Computed values

tetragonal Ag1 Cl7 Cs2 [No. 139] (ε = +2.4% along [001], all other strain components zero) was studied in PBEsol (remark: without LO-TO splitting), where its top zone-centre optical mode equals 355 cm^-1.
Within PBEsol, tetragonal Hg1 K2 Se4 Sn1 [No. 121] (at a pressure of 4 GPa) (remark: without LO-TO splitting) is found to have a top zone-centre optical mode of 243 cm^-1.
Sc2S [P4/nmm] was studied in AM05 (remark: without LO-TO splitting), where its top zone-centre optical mode equals 366 cm^-1.
tetragonal Al2 Zn1 Zr1 [No. 123] was studied in HSE06 (remark: without LO-TO splitting), where its top zone-centre optical mode equals 327 cm^-1.
monoclinic Mg2 O5 Zn3 [No. 8] was studied in HSE06 (remark: without LO-TO splitting), where its top zone-centre optical mode equals 600 cm^-1.
orthorhombic Mn1 O3 Sr2 [No. 71] (ε = +1% along [010], all other strain components zero) was studied in rigid-ion Morse (force field) (remark: doubtful: it relaxed to a cell whose proportions differ from the given one's by over 8%; without LO-TO splitting), where its top zone-centre optical mode equals 547 cm^-1.
Al2AsSb [P-4m2] was studied in SCAN (remark: without LO-TO splitting), where its top zone-centre optical mode equals 369 cm^-1.
3R-MoS$_2$ [No. 160] (at a pressure of 4 GPa) was studied in rev-vdW-DF2 (remark: without LO-TO splitting), where its top zone-centre optical mode equals 464 cm^-1. In the lab, MoS2 (P63/mmc) at ambient pressure shows a highest zone-centre phonon of 470 cm⁻¹ (300 K, infrared reflectivity).
Within r²SCAN+rVV10, trigonal S7 Se1 Sn3 Zr1 [No. 156] (remark: without LO-TO splitting) is found to have a top zone-centre optical mode of 357 cm^-1.
Within HSE06, MgNb2Ti [P4/mmm] (remark: without LO-TO splitting) is found to have a top zone-centre optical mode of 256 cm^-1.
monoclinic Ba1 Hf1 O8 P2 [No. 12] (ε = +1.5% along [001], all other strain components zero) was studied in r²SCAN (remark: without LO-TO splitting), where its top zone-centre optical mode equals 1191 cm^-1.
orthorhombic As1 Bi3 Nb3 Ta1 [No. 25] (+1.2% [010] uniaxial strain) was studied in MACE-MPA-0 (machine-learned potential) (remark: without LO-TO splitting), where its top zone-centre optical mode equals 198 cm^-1.
tetragonal Ba2 O6 Pb1 Zr1 [No. 87] was studied in PBEsol (remark: without LO-TO splitting), where its top zone-centre optical mode equals 720 cm^-1.
Within HSE06, Cr2Mn3Al [P4/mmm] (-1.5% biaxial strain in the (001) plane) (remark: without LO-TO splitting) is found to have a top zone-centre optical mode of 442 cm^-1.
BeCd2Te3 [P3m1] was studied in r²SCAN (remark: without LO-TO splitting), where its top zone-centre optical mode equals 472 cm^-1.
orthorhombic Ge2 Hf1 La2 Zr1 [No. 71] was studied in PET-OMat-S (machine-learned potential) (remark: without LO-TO splitting), where its top zone-centre optical mode equals 182 cm^-1.
Within PBEsol, tetragonal Ge2 Hf1 O8 Zr1 [No. 119] ((100) biaxial strain, ε = +3%) (remark: without LO-TO splitting) is found to have a top zone-centre optical mode of 849 cm^-1.
rhombohedral B1 Ga4 N1 P4 [No. 160] was studied in PET-OMAD-S (machine-learned potential) (remark: without LO-TO splitting), where its top zone-centre optical mode equals 710 cm^-1.
Within GAM, hexagonal In1 K1 Si1 [No. 187] (remark: without LO-TO splitting) is found to have a top zone-centre optical mode of 318 cm^-1.
Within PET-OMat-S (machine-learned potential), trigonal Li1 Ni9 Pd2 [No. 164] (lattice parameters set to LiPd$_2$Cu$_9$ values) (remark: without LO-TO splitting) is found to have a top zone-centre optical mode of 392 cm^-1.
Within HSE06, tetragonal Al1 Pt1 Ta1 [No. 107] (remark: without LO-TO splitting) is found to have a top zone-centre optical mode of 360 cm^-1.
Within HSE06, Cs5CuSbAs [R3m] (remark: without LO-TO splitting) is found to have a top zone-centre optical mode of 244 cm^-1.
Within r²SCAN, tetragonal Br1 Cl3 N4 Th4 [No. 107] (remark: without LO-TO splitting) is found to have a top zone-centre optical mode of 668 cm^-1.
Within HISS, orthorhombic In1 Si1 Te4 Tl1 Zn1 [No. 23] (remark: without LO-TO splitting) is found to have a top zone-centre optical mode of 371 cm^-1.